Compound, Space group, System, Functional, Remark, Total magnetic moment per atom [μ_B/atom], expt.
MnFe2Co3, P4/mmm, "(110) surface, 8.0 Å film", HSE, -, 2.59, -
ScFe6Ge4, R-3m, "(0001)-oriented surface, 6.5 Å thick film", r²SCAN+rVV10, not the ground state, 1.51, -
ScMnSi, P4/nmm, -, GGA-PBEsol, -, 0.67, -
Al2V2O7, C2/c, -, HSE, -, 0.18, -
ordered La2FeAl0.5Ga0.5C, I4/mmm, -, vdW-DF-C09, -, 0.13, -
NiMoO4 (nickel(II) molybdate), Cmcm, "(110)-oriented surface, 4.7 Å thick film", HSE, -, 0.33, -
Cr3Fe3GeAs2, P-62m, "(10-10)-oriented surface, 5.1 Å thick film", GGA-PBEsol, doubtful, 1.37, -
MoCo3Ni4, I4/mmm, "(100)-oriented surface, 5.2 Å thick film", GGA-PBEsol, -, 0.66, -
TiCo3, P63/mmc, "(0001) surface, 6.2 Å film", r²SCAN, doubtful, 0.79, -
Co2NiCu3, P3m1, -, MS0, -, 0.71, -
MnCu4S5, I-4, "(100)-oriented surface, 12.1 Å thick film", r²SCAN, -, 0.13, -
ZrMoO4, Cmmm, -, LDA, -, 0.33, -
Fe5Co2Pt2Ni, P4mm, "(110)-oriented surface, 7.6 Å thick film", r²SCAN, -, 2.07, -
V3Se4, C2/m, "(110)-oriented surface, 9.6 Å thick film", GGA-PBEsol, not the ground state, 0.32, -
FeCoNi, Pnma, -, optPBE-vdW, -, 1.50, "Fe0.3333Co0.3333Ni0.3333 (alloy, Fm-3m): saturation moment per atom 1.7 μB (5 K, SQUID magnetometry)"
U2N2Te, I4/mmm, "(101)-oriented surface, 11.0 Å thick film", LDA, -, 0.80, -
CoTi2Se4, -, "thin (110)-oriented layer, thickness ~10 Å, S replacing the outermost Se atoms", optPBE-vdW, -, 0.14, -
Co4PtNi4, I4/mmm, -, GGA-PBEsol, -, 1.06, -
PdFe4Pt2, Cm, -, GGA-PBEsol, -, 1.74, -
Ti5Co4Al, P4/mmm, -, r²SCAN, doubtful: it relaxed to a cell whose proportions differ from the given one's by over 8%, 0.48, -
Cu4ZnCoPb2Se8, Amm2, -, r²SCAN, -, 0.14, -
MnPdS2, R-3m, "(11-20)-oriented surface, 7.8 Å thick film", HSE, "doubtful: the cells may be in different spin or electronic states, so their differences needn't come from the stated change", 0.85, -
LiVSi2O6, C2/c, "(110) surface, 12.5 Å film", r²SCAN, -, 0.20, -
MnGe2, Fmmm, -, GGA-PBEsol, -, 0.33, -